{"formula": "NbTa2CN2", "sg": "P-6m2, no. 187", "xc": "PET-OMat-S (machine-learned potential)", "volume [Å³ per atom]": 11.2}
{"formula": "wurtzite carborundum", "xc": "r²SCAN+D4", "volume [Å³ per atom]": 10.3, "expt.": "volume = 10.34 Å³/atom (diffraction)"}
{"formula": "Ba2NH", "sg": "R-3m", "xc": "PET-OMat-S (machine-learned potential)", "volume [Å³ per atom]": 24.7, "expt.": "volume = 23.97 Å³/atom (293 K, diffraction)"}
{"formula": "ordered Cd0.75Hg0.25S", "sg": "P-43m, no. 215", "xc": "DFT-LDA", "volume [Å³ per atom]": 24.1}
{"formula": "normal spinel magnesium aluminium oxide", "xc": "rigid-ion Morse (force field)", "volume [Å³ per atom]": 9.4, "expt.": "volume = 9.45 Å³/atom (diffraction)"}
{"formula": "CuAl2 (copper dialuminide)", "sg": "P-3m1, no. 164", "xc": "RPBE", "volume [Å³ per atom]": 14.9, "expt.": "CuAl2 (I4/mcm): volume = 14.96 Å³/atom (diffraction)"}
{"formula": "WVSi4", "sg": "P4/mmm, no. 123", "xc": "DFT (PBE)", "volume [Å³ per atom]": 13.3}
{"formula": "delafossite CuInO2", "sg": "R-3m", "case": "at 6 GPa", "xc": "PET-OMAD-S (machine-learned potential)", "volume [Å³ per atom]": 13.1, "expt.": "CuInO2 (R-3m) at ambient pressure: volume = 13.60 Å³/atom (diffraction)"}
{"formula": "β-elemental tin", "sg": "I41/amd, no. 141", "case": "under 3 GPa pressure", "xc": "r2SCAN meta-GGA", "volume [Å³ per atom]": 26.3, "expt.": "Sn (I41/amd) at ambient pressure: volume = 27.05 Å³/atom (diffraction)"}
{"formula": "zinc-blende gallium monoarsenide", "sg": "F-43m, no. 216", "case": "-1.2% strain applied along the [110] axis", "xc": "DFT (PBEsol)", "volume [Å³ per atom]": 22.6, "expt.": "unstrained GaAs (F-43m): volume = 22.59 Å³/atom (diffraction)"}
{"formula": "B2 cobalt monoaluminide", "sg": "Pm-3m, no. 221", "case": "(111) plane strained biaxially by +1.5%", "xc": "r2SCAN meta-GGA", "volume [Å³ per atom]": 11.5}
{"formula": "KTaO3", "sg": "Pm-3m", "case": "-1.2% biaxial strain in the (001) plane", "xc": "DFT (PBE)", "volume [Å³ per atom]": 12.8, "expt.": "unstrained KTaO3 (Pm-3m): volume = 12.69 Å³/atom (298 K, diffraction)"}
{"formula": "TiSiC2", "sg": "R3m, no. 160", "case": "(0001) plane strained biaxially by +1%", "xc": "WC", "volume [Å³ per atom]": 11.8}
{"formula": "fluorite cadmium difluoride", "sg": "Fm-3m, no. 225", "xc": "DFT (PBE)", "volume [Å³ per atom]": 13.8, "expt.": "volume = 13.03 Å³/atom (diffraction)"}
{"formula": "beta-sodium azide", "case": "under 6 GPa pressure", "xc": "r2SCAN meta-GGA", "volume [Å³ per atom]": 12.2}
{"formula": "GaBNP", "sg": "P3m1, no. 156", "case": "(0001) plane strained biaxially by +1.2%", "xc": "DFT (PBEsol)", "volume [Å³ per atom]": 12.0}